compound & space group & case & theory & remark & result & experiment \\
\hline
Pb2CoZnO4 & P4/mmm & - & r²SCAN & - & magnetic moment 0.31 Bohr magnetons per atom & - \\
ordered Ga0.5Al0.5P & P-4m2 & - & PET-MAD-S 1.6+D3(BJ) (machine-learned potential) & - & volume per atom 20.1 Å3/atom & - \\
WTeO6 & R-3 & (0001) in-plane biaxial strain of +3% & PET-OMat-S (machine-learned potential) & - & volume per atom 13.5 Å3/atom & - \\
KNaH2O2 & Pm & - & SevenNet-l3i5+D3(BJ) (machine-learned potential) & - & ΔHf -1.36 eV atom⁻¹ & - \\
RuCoAl2 & P4/mmm & +2.25% shear deformation between [110] and [001] & r²SCAN & - & density of states within about 0.2 eV of the Fermi energy 0.479 states/eV per atom; mean Fermi velocity ⟨vF⟩ 4.577 10⁵ m/s; ΔE vs. the undeformed cell 2.666 meV atom⁻¹; shearing stress (τ) 3.086 GPa & - \\
ZnBi & Pbca & +1.5% biaxial strain in the (001) plane & PET-MAD-S 1.6 (machine-learned potential) & - & ΔE vs. the undeformed cell 2.698 meV atom⁻¹; mean in-plane stress (negative in compression) 1.049 GPa & - \\
ellisite (Tl3AsS3) & - & 4 GPa & GGA-PBE & - & volume per atom 24.9 Å3/atom & Tl3AsS3 (R3m) at ambient pressure: volume 26.41 Å³/atom (diffraction) \\
Hf2ZrTiO8 & Pmm2 & - & MACE-MPA-0 (machine-learned potential) & - & volume per atom 20.3 Å3/atom & - \\
NaInS2 & R-3m & - & PET-MAD-S 1.6 (machine-learned potential) & - & volume per atom 21.1 Å3/atom & volume 20.76 Å³/atom (diffraction) \\
CaSrTi2O6 & P4mm & - & r²SCAN & - & ΔHf -3.42 eV atom⁻¹ & - \\
Cu2TaNbS6 & Pmc21 & - & GGA-PBE & - & distance from Ta to its farthest first-shell neighbor 2.811 Å & - \\
Cs2PbSnI6 & P4/m & - & GGA-PBEsol & - & volume per atom 46.3 Å3/atom & - \\
KNa2BN2 & I4/mmm & - & r²SCAN & - & computed energy band gap 2.50 eV & - \\
PtPdNi2Si4 & Pm & (100) in-plane biaxial strain of -1.2% & GGA-PBEsol & - & volume per atom 13.1 Å3/atom & - \\
rock-salt HfN & - & - & GGA-PBEsol & - & density of states within about 0.2 eV of the Fermi energy 0.302 states/eV per atom; mean Fermi velocity ⟨vF⟩ 11.01 10⁵ m/s & - \\
MoReP2Cl2 & Cm & - & PBE+D3(BJ) & - & minimum first-shell distance around Mo 2.405 Å; distance from Mo to its farthest first-shell neighbor 2.496 Å & - \\
PtPdSi2 & P2_1/m & +1.5% shear deformation between [010] and [001] & GGA-PBE & - & density of states within about 0.2 eV of the Fermi energy 0.252 states/eV per atom; ΔE vs. the undeformed cell 0.870 meV atom⁻¹; shearing stress (τ) 1.212 GPa & - \\
MgHgZnTe3 & P3m1 & (0001) in-plane biaxial strain of -4.5% & MACE-MPA-0 (machine-learned potential) & without LO-TO splitting & highest phonon wavenumber at q = 0 (without LO–TO splitting) 257 cm⁻¹ & - \\
Li4AgI5 & I4/mmm & - & WC & doubtful & electron band mass 0.83 m_0 & - \\
Ca3HfZr2O9 & Cmmm & - & SevenNet-l3i5 (machine-learned potential) & - & volume per atom 14.2 Å3/atom & - \\
rutile-type ZrO2 & - & - & HSE06@PBE & - & computed energy band gap 5.64 eV & ZrO2 (P21/c): band gap 5.5 eV \\
Pb8C7Ge & P3m1 & 6 GPa & rev-vdW-DF2 & - & cell length a 3.675 Å; lattice parameter c 25.89 Å; volumetric mass density 9.948 g cm⁻³; nearest-neighbor distance averaged over all atoms 2.291 Å; minimum first-shell distance around Ge 2.781 Å; distance from Ge to its farthest first-shell neighbor 2.818 Å & - \\
HfZrO4 & Pc & -1.6% biaxial strain in the (001) plane & GGA-PBEsol & - & computed energy band gap 4.05 eV & - \\
HgGa2S4 & Aem2 & - & GGA-PBE & - & computed energy band gap 1.07 eV & HgGa2S4 (I-4): band gap 3.0 eV (extrapolated to 0 K, by photoluminescence excitation, on a single crystal) \\